GaAlS3 in R32
functional: PBEsol
cell volume per atom: 17.5 Å3/atom

gadolinium vanadate in P4/nbm, tetragonal, -1% uniaxial strain along [110]
functional: r2SCAN
cell volume per atom: 12.0 Å3/atom
experimental value: unstrained GdVO4 (I41/amd): volume = 13.86 Å³/atom (293 K, diffraction)

γ-MoC in P-6m2, +1% biaxial strain in the (10-10) plane
functional: r2SCAN
cell volume per atom: 10.5 Å3/atom

magnesium silicon nitride in R-3m, rhombohedral
functional: HSE06
cell volume per atom: 13.2 Å3/atom